Simulation summary

At the SevenNet-0 (machine-learned potential) level, ordered Mo2.5W0.5Re (P-4m2, #115) shows a bulk modulus of 321 GPa.
According to HSE06@PBE, a two-dimensional structure of SnPbO2 (Pmma, #51) (2L) has a calculated band gap of 1.97 eV.
In experiments on MoS2 (2H monolayer, P63/mmc), the ionisation energy is 6.02 eV (monolayer, UPS). At the DFT (r2SCAN) level, a two-dimensional structure of rhombohedral MoS2 (3L) (remark: doubtful) shows an ionization potential of 5.52 eV.
In experiments on SnNi3 (P63/mmc), the band gap is 0 eV (a metal, no gap). According to DFT (PBE), SnNi3 (P6_3/mmc, #194) has a calculated band gap of 0.00 eV.
According to DFT (PBE), P_Si (next to 4 Si) in ordered Sn0.25Si0.75 (R3m, #160) (1/21 substitution) has a lattice constant a of 4.081 Å, a lattice constant c of 19.92 Å, a mean distance from the doped site to its 4 nearest neighbours of 2.432 Å and a change in volume per atom of -0.127 %.
According to PBE+D3(BJ), Cl substituting for Se (site 1 of 3) in Sb2TeSe (P3m1) (1 in 12) has a lattice constant a of 4.211 Å, a lattice constant c of 22.69 Å, a mean distance from the doped site to its 3 nearest neighbours of 2.924 Å and a change in volume per atom of 0.334 %.
At the MACE-MPA-0 (machine-learned potential) level, a CoP(100) slab (Pnma, #62) (thickness t = 12.5 Å) shows a surface energy of 2.07 J/m2.
At the DFT (PBEsol) level, the (100) surface of FeB-type HfSi (Pnma) (3.4 Å film) shows a mean distance to the nearest neighbour of 2.525 Å, a distance between the film's outermost nuclei of 1.925 Å and a shortest distance between two atoms of 2.459 Å.
According to DFT (r2SCAN), V_O^× in ordered BaZr0.5Ti0.5O3 (Fm-3m, #225) (supercell size: 40 atoms) (remark: doubtful: the moment doesn't fit the electron count, so bands are partly filled on this k-mesh) has a net spin moment of the cell of 1.333 μB and a largest spin moment on one atom of 0.171 μB.
According to MACE-MPA-0+D3(BJ) (machine-learned potential), a two-dimensional structure of ordered HfSnSe1.5S2.5 (Cm, #8) (2L) has a cleavage energy of 0.42 J/m2.
At the DFT (PBE) level, a WGeSi(110) slab (I4mm, #107) (thickness t = 7.0 Å) shows a mean distance to the nearest neighbour of 2.556 Å, a distance between the film's outermost nuclei of 5.113 Å and a shortest distance between two atoms of 2.503 Å.
According to DFT (LDA), Al_Si (site 2 of 2) in SnSi2Ge3 (P3m1, #156) (1/8 substitution) has a density of states within about 0.4 eV of the Fermi level of 0.116 states/eV per atom.
When bulk InN (wurtzite, P63mc) is measured, the band gap is 0.7 eV (298 K, approximate). According to hybrid DFT (HSE06), a wurtzite InN(10-10) slab (thickness t = 6.1 Å) has a calculated band gap of 1.36 eV.
At the DFT (r2SCAN) level, GaAlN2 (P3m1) shows a volume of 10.9 Å³/atom.
At the DFT (r2SCAN) level, the (11-20) surface of MnSb (P63/mmc) (8.0 Å film) shows a work function of 4.39 eV.
In the lab, PtAs2 (Pa-3) shows a bulk modulus of 220 GPa (high-pressure equation of state). At the DFT (PBE) level, sperrylite (PtAs2) shows a bulk modulus of 135 GPa.
At the DFT (LDA) level, a two-dimensional structure of SnPb3O4 (Pm, #6) (layer count 1) shows a calculated band gap of 2.26 eV.
According to DFT (PBE), V_Sc^× in InSc2N3 (I4/mmm, #139) (supercell size: 30 atoms) has a mean outward shift of the defect site's first shell of neighbours of 0.177 Å and a largest shift of a host atom of 0.213 Å.
At the hybrid DFT (HSE06) level, an ordered Mg0.75Zn0.25O(110) slab (P4/mmm, #123) (thickness t = 8.5 Å) shows an ionization potential of 6.00 eV.
At the MACE-MPA-0 (machine-learned potential) level, Ba2Pd4P2SbAs (I4mm) shows a shear modulus (Hill average) of 22.20 GPa, a Young's modulus (Hill average) of 57.52 GPa, a highest zone-centre vibration of the computed cell of 236.5 cm⁻¹ and an energy of mixing from BaPd2PAs and BaPd2PSb in the P4mm structure of 8.730 meV/atom.
Measurements on SiO2 (amorphous) find an ionisation energy of 9.4 eV. According to DFT (r2SCAN), the (001) surface of alpha-cristobalite SiO2 (P41212) (5.3 Å film) has an ionization potential of 8.30 eV.
When Si (Fd-3m) is measured, the volume is 20.02 Å³/atom (300 K, diffraction). At the DFT (PBE) level, c-Si shows a volume of 20.5 Å³/atom.
At the PET-OMat-S (machine-learned potential) level, Al_Si (site 3 of 4) in ordered Sn0.125Si0.875 (P-4m2, #115) (1/28 substitution) shows a substitution energy of 0.40 eV.
According to DFT (PBEsol), F_H in AcH2 (Fm-3m, #225) (1/32 substitution) has a density of states within about 0.4 eV of the Fermi level of 0.292 states/eV per atom.